Calculated properties

crystal  space group  system  method  remark  result  lab value
MnCaSb2  P4/nmm, no. 129  (100) surface plane, 10.7 Å thick film  hybrid DFT (HSE06)  not the ground state  N(E) within ~0.2 eV of E_F 0.359 states/eV per atom; spin polarisation of the electronic states near the Fermi level 5.32 %; highest spin magnetic moment among all atomic sites 4.205 Bohr magnetons  -
EuZnSbF  P4/nmm  (101) surface, 7.7 Å film  DFT (r2SCAN)  -  total magnetic moment per atom 1.75 μB per atom  -
AgPt4  I4/m, no. 87  (101) surface plane, 9.9 Å thick film  r2SCAN+rVV10  -  surface energy σ 2.42 J m-2  -
PdZrMg  P31m, no. 157  B_i×, 27 atoms per supercell  DFT (r2SCAN)  doubtful: the average over energy may be far from the value at the Fermi level itself, and can even change the other way  N(E) within ~0.4 eV of E_F 0.720 states/eV per atom  -
PbB2Se4  I422, no. 97  (100) surface plane, 11.1 Å thick film  HISS+SOC  -  VBM depth below vacuum 6.28 eV  -
CuNi4Co3  P2/m, no. 10  -  HSEsol  -  N(E) within ~0.4 eV of E_F 0.294 states/eV per atom; spin polarisation of the electronic states near the Fermi level -28.21 %; highest spin magnetic moment among all atomic sites 2.139 Bohr magnetons  -
In2ZnMg3  P4/mmm, no. 123  (110) surface plane, 8.9 Å thick film  WC  -  WF 3.62 eV  -
α-copper(II) orthovanadate  P-1, no. 2  -  r2SCAN+rVV10  -  highest spin magnetic moment among all atomic sites 0.688 Bohr magnetons  -
InNb6Ta  Pm-3, no. 200  Ag_In, 1 of 4 replaced  MACE-MPA-0 (machine-learned potential)  -  substitution energy 0.78 eV  -
Bi2IBr5  P1, no. 1  -  rVV10  -  formation energy -0.99 eV atom⁻¹  -
AlKC2O6  R-3, no. 148  N_O, 4.17% N-doped  hybrid DFT (HSE06)  -  computed widest DOS gap near the Fermi level E_F 3.834 eV; computed energy separation between the highest filled and lowest empty states 3.834 eV; net spin magnetization integrated over the cell 1 Bohr magnetons; highest spin magnetic moment among all atomic sites 0.462 Bohr magnetons  -
AlInSe3  -  V_Se× (next to 1 Al) in a sheet, 45 atoms per supercell  DFT (r2SCAN)  doubtful  VBM depth below vacuum 6.35 eV  -
Ti4SiC2Sb  P-6m2, no. 187  (11-20) surface plane, 7.8 Å thick film  DFT (PBEsol)  -  WF 3.81 eV  -
AlGa3N3P  R3m, no. 160  -  TM  -  computed energy separation between the highest filled and lowest empty states 0.196 eV  -
1T-SnSe2  P-3m1  Co substituting for Sn, 1 in 9  MS-PBEl  doubtful: the moment doesn't fit the electron count, so bands are partly filled on this k-mesh  net spin magnetization integrated over the cell 0.750 Bohr magnetons; highest spin magnetic moment among all atomic sites 0.093 Bohr magnetons  -
Al3Cu7  C2/m, no. 12  (100) surface plane, 12.8 Å thick film  r2SCAN+D4  -  WF 4.29 eV  -
β′-molybdenum trioxide  P2_1/c, no. 14  Cu_Mo (site 2 of 2), 1 of 8 replaced  WC  -  net spin magnetization integrated over the cell 5 Bohr magnetons; highest spin magnetic moment among all atomic sites 1.216 Bohr magnetons  -
rutile germanium dioxide  -  Ru_Ge, 1 of 16 replaced  DFT (r2SCAN)  -  computed widest DOS gap near the Fermi level E_F 1.218 eV; computed energy separation between the highest filled and lowest empty states 1.218 eV  undoped GeO2 (rutile, P42/mnm): band gap = 4.68 eV
Cr3V3Ge2  R32, no. 155  -  PET-OMat-S (machine-learned potential)  -  B_0 203 GPa  -
Pd2Pt5Fe5  C2/m, no. 12  -  DFT (PBEsol)  -  computed band gap 0.00 eV  -
Ni5Fe2  R-3m, no. 166  (11-20) surface plane, 6.1 Å thick film  DFT (PBEsol)  -  WF 4.50 eV  -
LiVF6  C2/m  neutral F vacancy (site 1 of 2), 32-atom cell  hybrid DFT (HSE06)  -  computed widest DOS gap near the Fermi level E_F 2.435 eV; computed energy separation between the highest filled and lowest empty states 1.249 eV; net spin magnetization integrated over the cell 1 Bohr magnetons; highest spin magnetic moment among all atomic sites 0.950 Bohr magnetons  -
LaTaN2O  Pmc21  neutral Ta vacancy, 40-atom cell  hybrid DFT (HSE06)  doubtful: the run may have ended in a false, metastable or unconverged electronic or spin state  computed widest DOS gap near the Fermi level E_F 0.444 eV; computed energy separation between the highest filled and lowest empty states 0.444 eV; net spin magnetization integrated over the cell 1 Bohr magnetons; highest spin magnetic moment among all atomic sites 0.768 Bohr magnetons  undoped LaTaN2O (monoclinic perovskite, C2/m): band gap = 1.95 eV (powder, UV-vis diffuse reflectance)
GaCrV6  Pm-3, no. 200  Si_Ga, 1 of 4 replaced  DFT (r2SCAN)  -  N(E) within ~0.4 eV of E_F 0.994 states/eV per atom  -
Al5Ni2  -  (001) film, ~10 Å thick  BEEF-vdW  -  WF 4.62 eV  -
GaFeMnV  F-43m, no. 216  (110) surface plane, 8.0 Å thick film  BEEF-vdW  doubtful  WF 4.67 eV  -
ramsdellite titanium dioxide  -  P_Ti, 1 of 8 replaced  DD-r2SCANH  -  computed widest DOS gap near the Fermi level E_F 2.121 eV; computed energy separation between the highest filled and lowest empty states 1.956 eV; net spin magnetization integrated over the cell 1 Bohr magnetons; highest spin magnetic moment among all atomic sites 0.675 Bohr magnetons  undoped TiO2 (anatase, I41/amd): band gap = 3.2 eV (bulk)
RuV2Ti  F-43m, no. 216  -  DFT (r2SCAN)  -  N(E) within ~0.2 eV of E_F 1.143 states/eV per atom; average Fermi velocity 3.767 10⁵ m/s  -
Ni7Mo  Fm-3m, no. 225  V_Mo×, 32-atom cell, Ni-rich growth conditions  optPBE-vdW  doubtful: it includes the strain energy of another functional's geometry  E_f 0.34 eV  -
GaIn3SeS3  Pm, no. 6  Pb_In (next to 1 In and 3 S), 1 of 12 replaced  DFT (PBEsol)  doubtful: it relaxed to a cell whose proportions differ from the given one's by over 8%  substitution energy 1.04 eV  -
RuTaZr  I4mm, no. 107  -  MACE-MPA-0 (machine-learned potential)  -  volume per atom 17.8 A^3/atom  -
pentacopper silicide  P-62m, no. 189  (10-10) surface plane, 11.4 Å thick film  hybrid DFT (HSE06)  -  N(E) within ~0.2 eV of E_F 0.277 states/eV per atom  -